First-principles data

Calculations on monoclinic Co$_5$Pd in #8 with DFT (PBEsol) yield a cell parameter a of 9.216 angstrom, a b lattice parameter of 2.536 angstrom and a unit cell dimension c of 5.949 angstrom.

With DFT (PBEsol), we obtain for orthorhombic ordered W$_{0.5}$Mo$_{0.5}$C in #25 a cell parameter a of 2.820 angstrom, a b lattice parameter of 2.897 angstrom and a unit cell dimension c of 5.017 angstrom.

Calculations on the point defect $\mathrm{In_{Mg}}$ in rhombohedral ordered Mg$_{0.5}$Zn$_{0.5}$O in #166 (under -1.6% of biaxial strain in the (0001) plane ({111} on the underlying cubic axes), 1 in 7) with DFT (PBE) yield a cell parameter a of 2.993 angstrom, a unit cell dimension c of 15.34 angstrom, an average nearest-neighbor distance at the 6-coordinate dopant site of 2.205 angstrom and a per-atom volume change ΔV/V$_0$ of 2.645 %.

Calculations on the point defect $\mathrm{B_{C}}$ (site 1 of 2) in orthorhombic HfTa$_2$C$_3$ in #71 (under -1.5% of biaxial strain in the (001) plane ({110} on the underlying cubic axes), 1 in 15) with DFT-LDA yield a cell parameter a of 3.104 angstrom, a b lattice parameter of 4.395 angstrom, a unit cell dimension c of 9.578 angstrom, an average nearest-neighbor distance at the 6-coordinate dopant site of 2.238 angstrom and a per-atom volume change ΔV/V$_0$ of 0.293 %.

Calculations on orthorhombic BaHgGeSe$_4$ in #40 with DFT (PBE) yield a cell parameter a of 11.54 angstrom, a b lattice parameter of 11.26 angstrom and a unit cell dimension c of 6.801 angstrom. Experimentally, it has a = 11.255, b = 11.033, c = 6.685 Å (153 K, diffraction, on the paper's own axes).

With DFT (PBE), we obtain for the point defect $\mathrm{B_{C}}$ (site 1 of 2) in 4H-SiC (1 in 16) a cell parameter a of 3.102 angstrom, a unit cell dimension c of 10.22 angstrom, an average nearest-neighbor distance at the 4-coordinate dopant site of 1.956 angstrom and a per-atom volume change ΔV/V$_0$ of 1.391 %.

With DFT (r2SCAN), we obtain for an atomically thin sheet of ZrSn$_2$S$_6$ a cell parameter a of 3.672 angstrom, a b lattice parameter of 19.21 angstrom and a distance between the outermost atomic planes of 2.942 angstrom.

With DFT (PBEsol), we obtain for cubic BSb in #216 a cell parameter a of 5.233 angstrom.

With PBE+D3(BJ), we obtain for monoclinic TiZrPTe$_2$ in #12 a cell parameter a of 19.03 angstrom, a b lattice parameter of 3.691 angstrom, a unit cell dimension c of 6.408 angstrom, a mass per unit volume of 6.315 g/cc, a mean nearest-neighbour (NN) spacing of 2.642 angstrom and a conventional unit cell angle β of 96.38 degrees.

With DFT (PBEsol), we obtain for monoclinic In$_3$GaTe$_2$Se$_2$ in #5 a cell parameter a of 10.53 angstrom, a b lattice parameter of 8.158 angstrom, a unit cell dimension c of 6.674 angstrom, a mass per unit volume of 6.190 g/cc, a mean nearest-neighbour (NN) spacing of 2.733 angstrom and a conventional unit cell angle β of 129.3 degrees.

Calculations on cubic Tl$_2$WCl$_6$ in #225 with DFT (PBE) yield a cell parameter a of 10.07 angstrom, a mass per unit volume of 5.234 g/cc, a mean nearest-neighbour (NN) spacing of 2.640 angstrom and a shortest nearest-neighbor distance of 2.376 angstrom. In experiments on it, a = 9.87 Å (diffraction).

With DFT (PBE), we obtain for monoclinic Si in #12 a cell parameter a of 13.91 angstrom, a b lattice parameter of 3.868 angstrom, a unit cell dimension c of 6.361 angstrom, a mass per unit volume of 2.196 g/cc, a mean nearest-neighbour (NN) spacing of 2.349 angstrom and a conventional unit cell angle β of 96.84 degrees. Experimentally, Si (amorphous) has a density of 2.3 g/cm³ (298 K).